Simulation summary

| Formula | Space group | System | experimental value | Method | Result |
|---|---|---|---|---|---|
| cadmium cyanamide | R-3m | +0.75% uniaxial strain along [1-100] | unstrained CdCN2 (R-3m): a = 3.532, c = 14.555 Å (diffraction) | PBEsol | unit-cell parameter a 3.553 Å; lattice parameter c 14.51 Å; ρ_calc 4.812 g cm⁻³; nearest-neighbor distance averaged over all atoms 1.517 Å; shortest N nearest-neighbour distance 1.236 Å; maximum distance from N to its first-shell neighbors 1.236 Å |
| Cs2Rb2NaLi3S4 | Fmm2 | - | - | PBEsol | lowest zone-centre optic mode frequency (negative when imaginary) 59.15 cm⁻¹; direction-averaged optical dielectric constant 4.027; orientationally averaged refractive index in the long-wavelength limit 2.007 |